Simulation summary

Within PBEsol, CsCuSe (Cmcm) (+1.2% uniaxial strain along [100]) is found to have a mean atomic volume of 35.5 Å³/atom.
Within PBEsol, C1 Ge4 Si3 (Pm, No. 6) is found to have a mean atomic volume of 18.5 Å³/atom.
Within PET-MAD-S 1.6 (machine-learned potential), F1 H2 K2 Na1 (Cm, No. 8) (under biaxial strain of -2.4% in the (001) plane) is found to have a mean atomic volume of 17.7 Å³/atom.
Within BLYP, Co2 Fe1 Ga1 (P4/mmm, No. 123) is found to have a mean atomic volume of 12.3 Å³/atom. Measurements on Co2 Fe1 Ga1 (Fm-3m) find a volume of 11.80 Å³/atom (diffraction).
Within HSE06, Mo1 Pt8 (I4/mmm, No. 139) is found to have a mean atomic volume of 15.1 Å³/atom.
Within optB88-vdW, Mg2 Pb1 Sb4 Si1 (I-4, No. 82) (under biaxial strain of -1.6% in the (001) plane) is found to have a mean atomic volume of 33.5 Å³/atom.
Within PET-OMat-S (machine-learned potential), nickel germanate (Fd-3m, No. 227) (at p = 12 GPa) is found to have a mean atomic volume of 9.7 Å³/atom.
Cl1 H1 N2 Sr4 (R-3m, No. 166) was studied in PBEsol, where its mean atomic volume equals 20.8 Å³/atom.
Cd1 N2 Si1 (I-42d, No. 122) was studied in r2SCAN+D4, where its mean atomic volume equals 11.7 Å³/atom.
Within r²SCAN, In2 Mg1 O6 Sn1 (R3, No. 146) is found to have a mean atomic volume of 12.0 Å³/atom.
hexagonal boron nitride (-1.5% [1-100] uniaxial strain) was studied in LDA, where its mean atomic volume equals 8.7 Å³/atom. Experimentally, unstrained BN (P63/mmc) has a volume of 9.04 Å³/atom (diffraction).
Cl2 Mn1 O2 Sr2 (I4/mmm, No. 139) (+1.6% [001] uniaxial strain) was studied in r2SCAN+rVV10, where its mean atomic volume equals 18.5 Å³/atom.
Cl6 Rb2 Si1 (Fm-3m, No. 225) was studied in MS2, where its mean atomic volume equals 27.2 Å³/atom.
Within MACE-MPA-0 (machine-learned potential), Be2Pb2BiSb3 (C2) is found to have a mean atomic volume of 30.1 Å³/atom.
Within TPSS, Al1 C1 Ti3 (Pm-3m, No. 221) (under biaxial strain of +2.4% in the (001) plane) is found to have a mean atomic volume of 15.0 Å³/atom.
Within rVV10, B2 Ga1 N2 Sb1 (P3m1, No. 156) is found to have a mean atomic volume of 13.2 Å³/atom.